First-principles data

1. BaSm2PtO5 [P4/mbm]: GW (G0W0@r²SCAN) (remark: 4f levels left out) calculated minimum direct band gap 4.25 eV, quasiparticle renormalization factor Z at the VBM 0.77, QP weight at the CBM 0.83, calculated energy gap including spin-orbit interaction 4.02 eV, calculated minimum direct band gap with spin-orbit coupling 4.10 eV
2. scandium orthovanadate (ScVO₄) [C2/m]: hybrid DFT (HSE06) calculated minimum direct band gap 3.96 eV, calculated energy gap including spin-orbit interaction 3.83 eV; vs experimental value: ScVO4 (I41/amd): optical gap 3.49 eV (77 K, lowest band of the luminescence excitation spectrum)
3. CoSnF₄ [P1̄]: hybrid DFT (HSE06) calculated minimum direct band gap 4.41 eV, calculated energy gap including spin-orbit interaction 4.40 eV
4. Mg(NO₃)₂·6H₂O [P2₁/c]: hybrid DFT (HSE06) calculated minimum direct band gap 5.74 eV, calculated energy gap including spin-orbit interaction 5.69 eV
5. Cd₂TeS [P4̄m2]: GW (G0W0@r²SCAN) calculated minimum direct band gap 1.64 eV, quasiparticle renormalization factor Z at the VBM 0.77, QP weight at the CBM 0.79, calculated energy gap including spin-orbit interaction 1.44 eV, calculated minimum direct band gap with spin-orbit coupling 1.44 eV
6. C2H7ClN4S [P21/c]: hybrid DFT (HSE06) calculated minimum direct band gap 3.96 eV, calculated energy gap including spin-orbit interaction 3.96 eV
7. lisitsynite (KSi₂BO₆): hybrid DFT (HSE06) calculated minimum direct band gap 7.38 eV, calculated energy gap including spin-orbit interaction 7.34 eV
8. antimonyl bromide (SbOBr) [C2/m]: hybrid DFT (HSE06) calculated minimum direct band gap 3.02 eV, calculated energy gap including spin-orbit interaction 2.98 eV, calculated minimum direct band gap with spin-orbit coupling 2.98 eV